Simulation summary

compound, space group, measured, theory, remark, ΔEf [eV/atom]
CoGe4Mn2RuY2, C222, -, PBEsol, -, -0.6
CuIn5Y, P4/mmm, -, mBEEF, -, -0.3
orthorhombic Cu2GeSe3, Imm2, "formation enthalpy -174.5 kJ/mol, or -0.3014 eV/atom (298 K, EMF)", HSE06, doubtful: it includes the strain energy of another functional's geometry, -0.3
AgMg2Y, F-43m, -, PBEsol, -, -0.2
ordered MgZr0.5Ti0.5O3, C2/m, -, SCAN+rVV10, doubtful: it includes the strain energy of another functional's geometry, -3.3
AgEuFTe, P4/nmm, -, SevenNet-0 (machine-learned potential), -, -1.9
CdNbNi, F-43m, -, r²SCAN, -, 0.2
C4TaTi2V3, C2, -, PET-OMat-S (machine-learned potential), -, -0.7
ordered In1.5Ga0.5O3, R3, -, r²SCAN, -, -1.9
Al2RuY, Cmcm, -, PET-OMat-S (machine-learned potential), -, -0.6
Hg7S2Se2Te3, C2/m, -, optB88-vdW, doubtful: it includes the strain energy of another functional's geometry, 0.0
BaMgO2, P4/nmm, -, HSE06, -, -2.7
ordered Sn0.25Ge0.75Se0.25Te0.75, R3m, -, PET-OMAD-S (machine-learned potential), -, -0.2
Ag2Cl6GePb, R3, -, r2SCAN+rVV10+SOC, -, -0.9
CsF7GaLu, Amm2, -, PBEsol, -, -3.2
AgScSe2, R-3m, -, RPA@r2SCAN, -, -1.2
BrCl3Li2Mg, Amm2, -, BLYP, doubtful: it includes the strain energy of another functional's geometry, -1.9
Na2S3SeSnZr, Pm, -, r²SCAN, -, -1.3
CdHgZn3S3Te2, Cm, -, PBEsol, -, -0.5
CHf3N3Zr, P3m1, -, TPSS, doubtful: it includes the strain energy of another functional's geometry, -1.6
rubidium hexachlorostannate, P-3m1, "Rb2SnCl6 (Fm-3m): formation enthalpy -1529 kJ/mol (powder, 298 K, solution calorimetry)", SOGGA, -, -1.5
CsO6TaTe, P312, -, MACE-MPA-0 (machine-learned potential), -, -2.1
Au2S4SiZn, I-4, -, MACE-MPA-0 (machine-learned potential), -, -0.3
ordered HgSn0.5Si0.5Bi2, I-4, -, PBEsol, -, 0.2
CoRu3Pd4Si4, I-42m, -, BEEF-vdW, doubtful: it includes the strain energy of another functional's geometry, -0.3
chalcopyrite silver indium telluride, -, formation enthalpy -123 kJ/mol, PBEsol+D3(BJ), -, -0.1
Ag2CdPt, P-6m2, -, SevenNet-0 (machine-learned potential), -, 0.0
Ba2GeO6Pb, P21, -, PBEsol, -, -2.0
HfZn3Ga3, R-3m, -, r2SCAN+SOC, -, -0.2
AuSi, Immm, -, r2SCAN+SOC, -, 0.1
MgN4Y2Zr, I-42m, -, LDA, -, -1.6
Ge5HfN8, F-43m, -, PBEsol, -, -0.3